## SnCuAg (space group #139)
PET-OMat-S (machine-learned potential) results
lowest q = 0 optical phonon frequency ν_opt (minus sign if imaginary): 60.82 cm-1

## PdNiGe₂ (space group #31)
LDA results
remark: doubtful: it includes the strain energy of another functional's geometry
heat of formation: -0.4 eV atom⁻¹

## BiSb (space group P21/m)
PET-MAD-S 1.6 (machine-learned potential) results
atomic volume: 34 Å³ per atom

## SnSi₃(11-20) slab (space group #156), d_slab = 8.0 Å, hydrogen termination
LDA results
remark: doubtful: it includes the strain energy of another functional's geometry
surface energy referenced to the bulk and molecular H₂: 0.076 J m⁻²

## D023 zirconium trialuminide(100) slab (space group #139), slab thickness = 10.0 Å
PBEsol results
E_vac − E_F: 4.3 eV
observed: ZrAl3 (phase not stated): work function 3.31 eV (1400 K, approximate)

## wurtzite silver monobromide(11-20) slab, slab thickness = 4.4 Å
LDA results
surface formation energy: 0.2 J m⁻²

## tetragonal germanium monoarsenide(100) slab, slab thickness = 13.1 Å
AM05 results
DOS within ~0.2 eV of E_F: 0.520 states/eV per atom

## MgZn3S4 (space group P3m1), neutral Cu interstitial, 32-atom cell
WC results
theoretical largest spacing between adjacent energy levels near the Fermi level: 1.827 eV
theoretical energy gap between occupied and unoccupied states: 0.000 eV
observed: Zn0.75Mg0.25S (alloy, P63mc): band gap 3.95 eV (film, 300 K, optical transmission)

## AlGa₃O₆ (space group #8), neutral vacant O site (Va_O) (site 5 of 6), simulation box of 30 atoms
HSE06@PBE results
theoretical largest spacing between adjacent energy levels near the Fermi level: 3.599 eV
theoretical energy gap between occupied and unoccupied states: 3.599 eV
observed: Al0.5Ga1.5O3 (alloy, monoclinic beta, C2/m): band gap 5.15 eV (film, XPS energy loss onset)

## rhombohedral AlBiO₃
PBEsol results
remark: doubtful: it includes the strain energy of another functional's geometry
heat of formation: -2.2 eV atom⁻¹

## Al₅Ga₂As₇ (space group #1), substitutional Zn impurity at the Ga site (Zn_Ga), 1 of 4 replaced
revPBE results
remark: doubtful: it includes the strain energy of another functional's geometry
energy of substitution: 0.9 eV

## SnTaSe₂S₂ (space group #6), 2D form, 2-layer
optB88-vdW results
DOS within ~0.2 eV of E_F: 0.376 states/eV per atom

## NbTaTl₆S₄Se₄ (space group #35)
PBE results
heat of formation: -0.6 eV atom⁻¹

## hexagonal trisodium bismuthide(0001) slab (space group #194), slab thickness = 4.8 Å
HSEsol results
valence band maximum below the vacuum level: 3.1 eV

## VCr2O6 (space group P42/mnm), (001) surface, 4.3 Å film
RPBE results
magnetization M: 0.6 μB/atom

## CrLiSi₂O₆ (space group #15), neutral vacant Si site (Va_Si), 40-site supercell, all Δμ = 0 relative to the elemental phases
r2SCAN results
remark: doubtful
formation enthalpy: 11.6 eV